r2SCAN+U+rVV10 gives SrMn2O4 (space group I41/a) a net spin moment of 0.00 Bohr magnetons per atom.
r2SCAN+rVV10 predicts that ZnMnS2 (space group Pna21) has a net spin moment of 0.00 Bohr magnetons per atom.
r2SCAN+rVV10 gives SrSiS3 (space group P212121) a net spin moment of 0.00 Bohr magnetons per atom.
HSEsol predicts that cubic Na3PSe4 has a net spin moment of 0.00 Bohr magnetons per atom.
r2SCAN predicts that rhombohedral Tl6PoO12 (space group No. 148) has a net spin moment of 0.00 Bohr magnetons per atom.
HSE06 predicts that Li2Ga2O(BO3)2 (space group C2) has a net spin moment of 0.00 Bohr magnetons per atom.
r2SCAN gives cubic ZnAgMn6C2 (space group No. 225) a net spin moment of 2.04 Bohr magnetons per atom.
r2SCAN+rVV10 gives monoclinic GdI2 (space group No. 13) a net spin moment of 0.00 Bohr magnetons per atom. In the lab, GdI2 (P63/mmc) shows a saturation moment per atom of 2.443 μB (powder, magnetisation).